First-principles data

## MnBi (P63/mmc)
PBE results
density of electronic states g(E) within roughly 0.2 eV on either side of the Fermi level: 0.489 states/eV per atom
degree of spin polarisation around EF: 4.15 %
maximum site-projected spin moment: 3.463 μ_B
experiment: ordered moment = 3.9 μB (for Mn, at 5 K, by neutron diffraction, on a single crystal)

## rhombohedral SnMgLi2Ge2 (R3m, no. 160)
PBE results
density of electronic states g(E) within roughly 0.2 eV on either side of the Fermi level: 0.158 states/eV per atom

## HfZr4N5 (R-3m), +1% biaxial strain in the (0001) plane
LDA results
density of electronic states g(E) within roughly 0.2 eV on either side of the Fermi level: 0.342 states/eV per atom

## TiCoNiAl (P4mm)
BLYP results
density of electronic states g(E) within roughly 0.2 eV on either side of the Fermi level: 0.861 states/eV per atom
average vF: 2.618 10⁵ m/s
degree of spin polarisation around EF: 2.52 %
maximum site-projected spin moment: 0.562 μ_B

## CuGaSe2 (P3m1)
PBEsol results
density of electronic states g(E) within roughly 0.2 eV on either side of the Fermi level: 0.166 states/eV per atom
average vF: 2.480 10⁵ m/s

## MoTe2, isolated sheet, uniaxial strain εyy = +1.5%, y in-plane and ⊥ shortest lattice vector
PBEsol results
density of electronic states g(E) within roughly 0.2 eV on either side of the Fermi level: 0.250 states/eV per atom

## trigonal SnAuAg2 (P3m1, no. 156), (0001) plane strained biaxially by +1.5%
r2SCAN+D3(BJ) results
density of electronic states g(E) within roughly 0.2 eV on either side of the Fermi level: 0.311 states/eV per atom
average vF: 10.65 10⁵ m/s

## rhombohedral AlRuBi2O6 (R-3, no. 148)
PBE+U results
density of electronic states g(E) within roughly 0.2 eV on either side of the Fermi level: 0.454 states/eV per atom
degree of spin polarisation around EF: -78.96 %
maximum site-projected spin moment: 0.624 μ_B

## CaCu5-type Cu5Sr
r2SCAN+D3(BJ) results
density of electronic states g(E) within roughly 0.2 eV on either side of the Fermi level: 0.454 states/eV per atom

## rhombohedral FeBiO3 (R3m, no. 160), at 16 GPa
PBEsol results
density of electronic states g(E) within roughly 0.2 eV on either side of the Fermi level: 0.542 states/eV per atom
degree of spin polarisation around EF: -69.69 %
maximum site-projected spin moment: 2.306 μ_B
experiment: FeBiO3 (rhombohedrally distorted perovskite, R3c) at ambient pressure: ordered moment = 4.11 μB (single crystal, for Fe)

## rhombohedral WV (R-3m, no. 166)
r²SCAN results
density of electronic states g(E) within roughly 0.2 eV on either side of the Fermi level: 1.003 states/eV per atom
average vF: 4.811 10⁵ m/s

## rhombohedral Si4C3Ge (R3m, no. 160)
rVV10 results
density of electronic states g(E) within roughly 0.2 eV on either side of the Fermi level: 0.230 states/eV per atom